{"compound": "Bi₂SrO₄", "space_group": "R3̄m, No. 166", "method": "DD-r2SCANH", "calculated minimum direct band gap [eV]": 4.324}
{"compound": "Sc₂CSb", "space_group": "P6₃/mmc, No. 194", "system": "in the Ti₂CSb lattice", "method": "r²SCAN", "density of states within about 0.2 eV of the Fermi energy [states/eV per atom]": 0.237}
{"compound": "CdRbClBr₂", "space_group": "P2₁/m, No. 11", "system": "-0.75% equibiaxial strain in (001)", "method": "PBEsol", "remark": "without LO-TO splitting", "highest Γ-point phonon frequency [cm^-1]": 251}
{"compound": "CoLaPoO₆", "space_group": "P312, No. 149", "system": "(0001)-plane biaxial strain: +4.5%, cell clamped out of plane", "method": "PBEsol", "E_strain [meV atom⁻¹]": 55.64, "mean biaxial stress (tension positive) [GPa]": 13.37}
{"compound": "ordered Pd₂Si₀.₅Ge₀.₅", "space_group": "Imma, No. 74", "method": "vdW-DF3-opt2", "E_form [eV per atom]": -0.54}
{"compound": "Zr4Pt3NiGe4", "space_group": "R3m", "method": "r²SCAN", "remark": "without LO-TO splitting", "highest Γ-point phonon frequency [cm^-1]": 262}
{"compound": "CuGdO₂", "space_group": "P6₃/mmc, No. 194", "system": "P = 1.5 GPa", "method": "r²SCAN", "minimum optical phonon frequency ω_min at the Γ point (imaginary modes negative) [cm^-1]": 26.87}
{"compound": "Ag₄BaAs₂", "space_group": "R3̄m, No. 166", "method": "LDA", "E_form [eV per atom]": -0.34}
{"compound": "Ta₂LiKO₆", "space_group": "Fm3̄m, No. 225", "method": "optPBE-vdW", "remark": "doubtful: the cell and its end members may not have kept one structure", "ΔE_mix vs. Pm3̄m KTaO₃ and Pm3̄m LiTaO₃ [meV atom⁻¹]": 5.246}
{"compound": "ScMgTlCl₆", "space_group": "P312, No. 149", "method": "vdW-DF2", "minimum optical phonon frequency ω_min at the Γ point (imaginary modes negative) [cm^-1]": 35.73}
{"compound": "SnZn₂GeN₄", "space_group": "I4̄, No. 82", "system": "+0.5% strain applied along the [001] axis", "method": "PET-OMat-S+D3(BJ) (machine-learned potential)", "average lattice thermal conductivity at 300 K [W m-1 K-1]": 41.63, "phonon thermal conductivity κph in the plane normal to c at 300 K [W m-1 K-1]": 41.11, "phonon thermal conductivity along the c-axis at 300 K [W m-1 K-1]": 42.65, "isotropic average of the lattice thermal conductivity tensor at 300 K in the absence of isotopic disorder [W m-1 K-1]": 45.28}
{"compound": "GaNa₄I₅", "space_group": "C2/m, No. 12", "method": "DD-r2SCANH", "calculated VBM–CBM gap [eV]": 4.85}
{"compound": "NbCrBa₂S₅O", "space_group": "I4mm, No. 107", "method": "LAK", "remark": "not the ground state; doubtful: it includes the strain energy of another functional's geometry", "E_form [eV per atom]": -1.81}
{"compound": "NiRh₄", "space_group": "I4/m, No. 87", "system": "P = 2.5 GPa", "method": "PBEsol", "density of states within about 0.2 eV of the Fermi energy [states/eV per atom]": 1.472}
{"compound": "TlHgRhI6", "space_group": "P312", "method": "HSE06", "V/N [Å³/atom]": 40.6}
{"compound": "Ga₃InSb₃As", "space_group": "Pmm2, No. 25", "system": "+1.5% strain applied along the [100] axis", "method": "SOGGA", "V/N [Å³/atom]": 28.2}
{"compound": "Sn₂Hg₃Se₂Te₃", "space_group": "R3m, No. 160", "method": "MACE-MPA-0 (machine-learned potential)", "V/N [Å³/atom]": 28.6}
{"compound": "Cd₂Be₂Se₃S", "space_group": "Cm, No. 8", "system": "in the Be₂Zn₂Se₃S lattice", "method": "HSE06", "calculated VBM–CBM gap [eV]": 2.97}
{"compound": "Zn2SiTe4", "space_group": "I-42m", "method": "r²SCAN", "E_form [eV per atom]": -0.35}
{"compound": "Ge₄TeSeS₄", "space_group": "P1, No. 1", "method": "r²SCAN", "elastic Debye temperature θD [K]": 132.1}
{"compound": "LaCrO3", "space_group": "R-3c", "method": "r²SCAN", "remark": "not the ground state", "largest on-site spin moment [Bohr magnetons]": 2.372, "measured": "LaCrO3 (Pnma): ordered moment 2.8 μB (powder, for Cr, neutron diffraction)"}
{"compound": "SnHfS₄", "space_group": "P3m1, No. 156", "system": "+0.75% equibiaxial strain in (0001)", "method": "r2SCAN+D3(BJ)", "E_strain [meV atom⁻¹]": 1.245, "mean biaxial stress (tension positive) [GPa]": 1.254}
{"compound": "Na₂K₂SeTe", "space_group": "P4mm, No. 99", "method": "LDA", "remark": "doubtful", "hole eff. mass (directional harmonic avg.) [m0]": 0.694}
{"compound": "Bi₃Al₂Ga₃Sb₂", "space_group": "C2, No. 5", "method": "r2SCAN+D4", "V/N [Å³/atom]": 30.5}